First-principles data

DSH run on Zn2STe (space group R3m) finished: computed E_g^dir = 1.704 eV
HSE06+D3(BJ) run on Sb4Se4TeS (space group P2/m), (001) plane strained biaxially by -1.5%, remaining dimensions unchanged (remark: doubtful: the gap is so narrow that the bands may be crossed or inverted) finished: computed E_g^dir = 0.066 eV
HSEsol run on TeO2 (space group Fdd2), +1% uniaxial strain along [010] finished: computed E_g^dir = 5.119 eV [observed: unstrained TeO2 (alpha-TeO2 (paratellurite), P41212): smallest direct gap = 3.79 eV (powder, diffuse reflectance spectroscopy)]
MS2 run on anhydrite (CaSO4) (space group Cmcm), +1.6% uniaxial strain along [100] finished: computed E_g^dir = 7.052 eV
hybrid DFT (HSE06) run on SnPS3 (space group R-3), -1% [11-20] uniaxial strain finished: computed E_g^dir = 2.383 eV
hybrid DFT (HSE06) run on Bi5SbWO12 (space group P1) finished: computed E_g^dir = 3.418 eV
optB88-vdW run on YScIn2N4 (space group R-3m), at 15 GPa finished: computed E_g^dir = 2.367 eV
hybrid DFT (HSE06) run on Ag2GaBS4 (space group I-4) finished: computed E_g^dir = 2.944 eV
r2SCAN-L run on Ba2SSe (space group R-3m) finished: computed E_g^dir = 2.450 eV
hybrid DFT (HSE06) run on RbK3S2 (space group P-4m2) finished: computed E_g^dir = 3.189 eV
QSGW run on SrYScTe4 (space group P2/m), +1.6% biaxial strain in the (001) plane finished: computed E_g^dir = 1.755 eV
hybrid DFT (HSE06) run on Cd3Hg2Se5 (space group R3m), (10-10) plane strained biaxially by +1%, remaining dimensions unchanged finished: computed E_g^dir = 0.611 eV
DFT (LDA) run on rubidium hexabromostannate(IV) (space group I4/m) finished: computed E_g^dir = 1.115 eV
r2SCANh run on LiTaIrAl (space group F-43m) finished: computed E_g^dir = 2.108 eV
DSH run on Cu2CdSiS2Se2 (space group Fmm2), 0.5 GPa finished: computed E_g^dir = 2.383 eV
hybrid DFT (HSE06) run on BeZn4Se3Te2 (space group Imm2) finished: computed E_g^dir = 2.237 eV